DFT results

crystal, space group, case, method, volume [Å³/atom], experimental value
C1 Hf2 N4 Ti3, I4mm, -, GGA-PBEsol, 10.4, -
SnPb2STe2, C2/m, -, r²SCAN, 31.3, -
In2 S5 Zn2, R3m, -2.25% equibiaxial strain in (11-20), r2SCAN+D3(BJ), 21.2, unstrained In2 S5 Zn2 (R3m): volume 22.00 Å³/atom (diffraction)
Ba1 Ir1 O2, Cmcm, +1% equibiaxial strain in (010), r²SCAN, 17.5, -
As2 Ge2 Te5, P-3m1, -, rev-vdW-DF2, 27.6, -
Cd2 Mg1 Te6 Zn3, Cm, -, GGA-PBEsol, 30.9, -
Hg1 Te1, F-43m, -3% equibiaxial strain in (110), GGA-PBEsol, 33.5, unstrained Hg1 Te1 (F-43m): volume 33.70 Å³/atom (diffraction)
Bi2 Cl1 S4 Sc1, C2/m, 1.5 GPa, r²SCAN, 22.7, -